Computed values

monoclinic PrCuS2(011) with a face-centered cubic Ag(100) overlayer; r²SCAN+rVV10 with HSE06 band edges (remark: this method failed a lab check: a barrier's change between two metals on one substrate; 4f levels left out); φBn 0.811 eV; φBp 1.25 eV
P63mc ZnO(10-10) on Cmc21 Si2N2O(110); r²SCAN+rVV10; interface separation energy 2.00 J/m^2; shortest nearest-neighbor distance across the interface 1.65 angstrom; interfacial dipole -0.331 eV
cubic C(100)/hexagonal Na3P(0001) junction, fit 3; r²SCAN+rVV10 with HSE06 band edges; Ev(C) - Ev(Na3P) -1.49 eV; Ec(C) - Ec(Na3P) 2.66 eV
GaSb/HgCdSe (50% Hg) heterojunction, strained to GaSb (110); HSE06 with spin–orbit coupling (remark: this method failed a lab check: barrier for electrons); Ec(Hg0.5Cd0.5Se) - Ec(GaSb) -1.08 eV
fcc Pt(110)/orthorhombic ScSi(010); r²SCAN+rVV10; interface separation energy 5.36 J/m^2; shortest nearest-neighbor distance across the interface 2.31 angstrom; ΔΦ (Pt relative to ScSi) 2.79 eV
α-Ta(100)/tetragonal BaAu2O4(100), fit 2; r²SCAN+rVV10 (remark: this method failed a lab check: work of separation); interface separation energy 6.35 J/m^2
tetragonal BaTe3(001) with a D022 NbGa3(001) overlayer; r²SCAN+rVV10 with HSE06 band edges (remark: this method failed a lab check: a barrier's change between two metals on one substrate); φBn 0.307 eV; φBp 1.08 eV
cubic ZrN(100)/cubic BAs(110); r²SCAN+rVV10; shortest nearest-neighbor distance across the interface 2.49 angstrom; interfacial dipole -3.15 eV
1:2 ordered perovskite Ba3MgNb2O9(11-20)/tetragonal HfO2(100) junction; r²SCAN+rVV10 with HSE06 band edges; Ev(Ba3MgNb2O9) - Ev(HfO2) 0.335 eV; Ec(Ba3MgNb2O9) - Ec(HfO2) -1.71 eV
cubic CdF2(110)/TiO2(100) [P4_2/mnm]; r²SCAN+rVV10; interface separation energy 0.803 J/m^2; shortest nearest-neighbor distance across the interface 1.96 angstrom; interfacial dipole -2.43 eV
L12 ScRh3(111)/TiO2(101) [P4_2/mnm]; r²SCAN+rVV10; shortest nearest-neighbor distance across the interface 2.15 angstrom; interfacial dipole -0.337 eV
hexagonal TiSe(10-10)/orthorhombic IrSi(011); r²SCAN+rVV10; interface separation energy 2.05 J/m^2; shortest nearest-neighbor distance across the interface 2.49 angstrom; ΔΦ (TiSe relative to IrSi) -0.986 eV
C2/m Nb6C5(11-1) on P212121 BaGeO3(001), fit 2; r²SCAN+rVV10 with HSE06 band edges (remark: this method failed a lab check: a barrier's change between two metals on one substrate); φBn 0.504 eV; φBp 5.00 eV
β-Ta2N(11-2-1)/trigonal Ta2C(01-11); r²SCAN+rVV10; interface separation energy 5.62 J/m^2; shortest nearest-neighbor distance across the interface 2.15 angstrom; ΔΦ (Ta2N relative to Ta2C) -0.219 eV
cubic YB12(110)/α-Al(111), fit 3; r²SCAN+rVV10; interface separation energy 2.74 J/m^2; shortest nearest-neighbor distance across the interface 2.06 angstrom; ΔΦ (YB12 relative to Al) 0.519 eV
hexagonal InGaO3(10-12)/cubic MgSe2(100) junction; r²SCAN+rVV10 with HSE06 band edges; Ev(InGaO3) - Ev(MgSe2) -2.52 eV; Ec(InGaO3) - Ec(MgSe2) -1.88 eV
hexagonal AuSn(10-10)/hexagonal WC(10-10), fit 2; r²SCAN+rVV10; interface separation energy 1.91 J/m^2; shortest nearest-neighbor distance across the interface 2.17 angstrom; ΔΦ (AuSn relative to WC) -1.06 eV
rhombohedral CuGaO2(01-12)/cubic InP(100) junction; r²SCAN+rVV10 with HSE06 band edges; Ev(CuGaO2) - Ev(InP) -0.769 eV; Ec(CuGaO2) - Ec(InP) 0.289 eV
Hf-terminated orthorhombic perovskite-structured SrHfO3(010)/Zr(0001) interface; r²SCAN+rVV10 (remark: this method failed a lab check: a work of adhesion's change between two substrates); work of interfacial separation per unit area 1.95 J/m^2; work of adhesion (capped at twice the metal surface energy) 1.95 J/m^2; wetting angle 90.1 deg
cubic CsBr(110)/tetragonal Ba2CaWO6(112) junction; r²SCAN+rVV10 with HSE06 band edges; Ev(CsBr) - Ev(Ba2CaWO6) -0.406 eV; Ec(CsBr) - Ec(Ba2CaWO6) 0.915 eV
F-43m YNiSb(100) on P21/c TaON(11-1); r²SCAN+rVV10; interface separation energy 1.65 J/m^2; shortest nearest-neighbor distance across the interface 1.92 angstrom; interfacial dipole -0.714 eV
InAs0.3125P0.6875/In0.625Ga0.375As on InP(001); HSE06 with spin–orbit coupling; Ec(In0.625Ga0.375As) - Ec(InAs0.3125P0.6875) -0.224 eV; Ev(InAs0.3125P0.6875) - Ev(In0.625Ga0.375As) -0.260 eV; theoretical energy gap of InAs0.3125P0.6875 1.02 eV; theoretical energy gap of In0.625Ga0.375As 0.536 eV
hcp Er(10-10)/rhombohedral Bi2Te3(0001); r²SCAN+rVV10; shortest nearest-neighbor distance across the interface 2.85 angstrom; interfacial dipole -1.20 eV
P63/mmc Mg(10-10) on Fd-3m NdPt2(111), fit 4; r²SCAN+rVV10; interface separation energy 2.65 J/m^2; shortest nearest-neighbor distance across the interface 2.56 angstrom; ΔΦ (Mg relative to NdPt2) -0.361 eV
hexagonal Hf5Ge3(10-10)/tetragonal SnO(001); r²SCAN+rVV10; shortest nearest-neighbor distance across the interface 2.91 angstrom; interfacial dipole -0.151 eV
Pb(111) on TiC(001) (rock salt structure); r²SCAN+rVV10; work of interfacial separation per unit area 1.06 J/m^2; work of adhesion (capped at twice the metal surface energy) 0.931 J/m^2; wetting angle 0 deg; interfacial spacing d 2.53 angstrom
Hf4Pd (No. 139); r2SCAN; volume 20.7 Å^3/atom
cubic ScNiSb(110)/cubic Li2Se(110); r²SCAN+rVV10; interface separation energy 1.29 J/m^2; shortest nearest-neighbor distance across the interface 2.59 angstrom; interfacial dipole 1.46 eV
InGaAs (12.5% In)/AlGaAs (75% Al) heterojunction, strained to In0.125Al0.875As (001); HSE06 with spin–orbit coupling; Ec(Al0.75Ga0.25As) - Ec(In0.125Ga0.875As) 0.456 eV; Ev(In0.125Ga0.875As) - Ev(Al0.75Ga0.25As) 0.409 eV; theoretical energy gap of In0.125Ga0.875As 1.02 eV; theoretical energy gap of Al0.75Ga0.25As 1.89 eV
InS (No. 58); HSE06; theoretical min. direct gap 2.55 eV; theoretical SOC-corrected band gap 2.20 eV [observed: smallest direct gap 2.58 eV (orthorhombic, single crystal, 10 K, optical absorption), band gap 1.9 eV (orthorhombic)]
P63mc BeO(10-10) on R-3 CrI3(0001); r²SCAN+rVV10; interface separation energy 0.287 J/m^2; shortest nearest-neighbor distance across the interface 3.25 angstrom; interfacial dipole 0.0580 eV
orthorhombic RbO(011)/tetragonal BaTe3(101); r²SCAN+rVV10; interface separation energy 0.402 J/m^2; shortest nearest-neighbor distance across the interface 2.44 angstrom; interfacial dipole -2.26 eV